{"formula": "HfSi2C3", "sg": "P3m1, trigonal", "xc": "PBEsol", "volume [Å³ per atom]": 12.1}
{"formula": "YScInN3", "sg": "Imm2", "case": "-2.4% biaxial strain in the (001) plane, other dimensions held", "xc": "PBEsol", "calculated smallest direct gap [eV]": 1.268}
{"formula": "carbon (C)", "sg": "R-3m, rhombohedral", "case": "R-3m (form 2) before relaxation", "measured": "C (Fd-3m): volume 5.67 Å³/atom (303 K, diffraction)", "xc": "rVV10", "volume [Å³ per atom]": 9.1}
{"formula": "MgZn3O4", "sg": "I-42m", "case": "+2.4% biaxial strain in the (001) plane, other dimensions held", "xc": "PBEsol", "mean distance to the nearest neighbour [Å]": 2.002, "shortest distance from Mg to its first shell of neighbours [Å]": 2.001, "longest distance from Mg to its first shell of neighbours [Å]": 2.001}
{"formula": "cubic CaMoO3", "measured": "CaMoO3 (Pnma): volume 11.84 Å³/atom (diffraction)", "xc": "PW91", "volume [Å³ per atom]": 12.3}
{"formula": "In4GaP5", "sg": "Imm2", "case": "-1.2% uniaxial strain along [001]", "xc": "r2SCAN", "longest distance from P to its first shell of neighbours [Å]": 2.555, "mean transverse strain [%]": 0.417}
{"formula": "ordered CdS0.5Se0.5", "sg": "P-4m2, tetragonal", "case": "(001) biaxial strain, ε = -1.5%", "xc": "r2SCAN", "calculated smallest direct gap [eV]": 1.188}
{"formula": "ordered Mg2Hf0.5Ti0.5O4", "sg": "C2/m, monoclinic", "xc": "rVV10", "remark": "doubtful: it includes the strain energy of another functional's geometry", "formation energy [eV per atom]": -3.12}
{"formula": "Ba2PdO3", "sg": "Immm", "case": "-1.5% biaxial strain in the (001) plane", "xc": "TPSS", "remark": "doubtful: the gap is so narrow that the bands may be crossed or inverted", "calculated band gap [eV]": 0.14}
{"formula": "NbW3C4", "sg": "Imm2, orthorhombic", "xc": "PBE", "calculated band gap [eV]": 0.00}
{"formula": "In2AlP2As", "sg": "Cm", "case": "+2% uniaxial strain along [010], other dimensions held", "xc": "PBEsol", "calculated band gap [eV]": 0.82}
{"formula": "ZrTiN2O", "sg": "Cm", "case": "at 5 GPa", "xc": "PBEsol", "volume [Å³ per atom]": 10.6}
{"formula": "WReS4", "sg": "P-6m2, hexagonal", "case": "under 1.5 GPa", "xc": "rev-vdW-DF2", "density of states within about 0.2 eV of the Fermi level [states/eV per atom]": 0.584, "largest spin moment on one atom [μB]": 0.000}
{"formula": "NaMgNdHg", "sg": "F-43m, cubic", "case": "[001] axis strained uniaxially by -1%", "xc": "PBEsol", "remark": "not the ground state", "volume [Å³ per atom]": 26.0}
{"formula": "V4CN3", "sg": "Pmmm, orthorhombic", "xc": "PBEsol", "formation energy [eV per atom]": -1.04}
{"formula": "WMo2S4Se2", "sg": "P3m1, trigonal", "case": "[1-100] axis strained uniaxially by +0.75%", "xc": "GFN1-xTB (tight binding)", "remark": "doubtful: it relaxed to a cell whose proportions differ from the given one's by over 8%", "hole mass (harmonic mean over directions) [m_e]": 0.704, "energy relative to the unstrained cell [meV/atom]": 0.474, "uniaxial stress, positive in tension [GPa]": 1.111}
{"formula": "titanium disulfide (TiS2)", "sg": "P-3m1, trigonal", "case": "(0001) biaxial strain, ε = +3%", "xc": "optB88-vdW", "remark": "without LO-TO splitting", "highest zone-center phonon [cm⁻¹]": 329}
{"formula": "ordered In0.5Ga0.5Sb", "sg": "P3m1, trigonal", "xc": "PBE", "formation energy [eV per atom]": -0.12}
{"formula": "CdPb3Cu2O6", "sg": "P4mm, tetragonal", "xc": "rev-vdW-DF2", "magnetic moment [μB per atom]": 0.02}
{"formula": "GeSi3C", "sg": "Cm, monoclinic", "case": "(001) biaxial strain, ε = +3%", "xc": "PBEsol", "lattice constant a [Å]": 19.13, "lattice constant b [Å]": 3.653, "lattice constant c [Å]": 4.992, "density [g/cm³]": 3.346, "mean distance to the nearest neighbour [Å]": 2.088, "shortest distance from Si to its first shell of neighbours [Å]": 1.914}
{"formula": "PbCdSSe", "sg": "Pmm2", "case": "on the lattice of HgCdSSe", "xc": "r2SCAN", "calculated smallest direct gap [eV]": 1.445}
{"formula": "Au3Cd2", "sg": "P-3m1, trigonal", "xc": "PBEsol", "density of states within about 0.2 eV of the Fermi level [states/eV per atom]": 0.307}
{"formula": "RuIrNi2Al4", "sg": "R-3m, rhombohedral", "xc": "SevenNet-0 (machine-learned potential)", "formation energy [eV per atom]": -0.79}
{"formula": "RbGeBrI2", "sg": "Cm, monoclinic", "xc": "PBEsol", "formation energy [eV per atom]": -1.03}
{"formula": "In2AsSb", "sg": "P-4m2", "xc": "PBEsol", "lattice constant a [Å]": 4.462, "lattice constant c [Å]": 6.305, "density [g/cm³]": 5.639, "mean distance to the nearest neighbour [Å]": 2.703}
{"formula": "CoPtSn4", "sg": "P4/mmm, tetragonal", "xc": "RPBE", "bulk modulus [GPa]": 93}
{"formula": "cadmium sulphide (CdS)", "sg": "P6_3mc, hexagonal", "case": "ε = +1.5% along [0001], all other strain components zero", "measured": "unstrained CdS (wurtzite, zincblende): band gap 2.42 eV (300 K, direct)", "xc": "HSE06@PBE", "calculated band gap [eV]": 2.01}
{"formula": "Co2Ge", "sg": "Pnma", "xc": "LDA", "magnetic moment [μB per atom]": 0.47}
{"formula": "bismuth (Bi)", "sg": "Fmmm, orthorhombic", "xc": "SCAN", "density of states within about 0.4 eV of the Fermi level [states/eV per atom]": 0.556}
{"formula": "magnesium germanium nitride (MgGeN2)", "sg": "R3m, rhombohedral", "measured": "MgGeN2 (Pna21): band gap 4.28 eV (film, optical transmittance)", "xc": "PBEsol", "calculated smallest direct gap [eV]": 0.151}
{"formula": "LaAlO3", "sg": "P63/mmc", "measured": "LaAlO3 (perovskite, R-3c): density 6.532 g/cm³ (from unit-cell volume)", "xc": "PBE", "density [g/cm³]": 5.157, "mean distance to the nearest neighbour [Å]": 1.980, "lattice constant a [Å]": 3.741, "lattice constant c [Å]": 11.36, "shortest distance from Al to another atom [Å]": 1.777}
{"formula": "Ti2V2Si3Ge", "sg": "Pm", "case": "-2% uniaxial strain along [010]", "xc": "r2SCAN", "volume [Å³ per atom]": 14.1}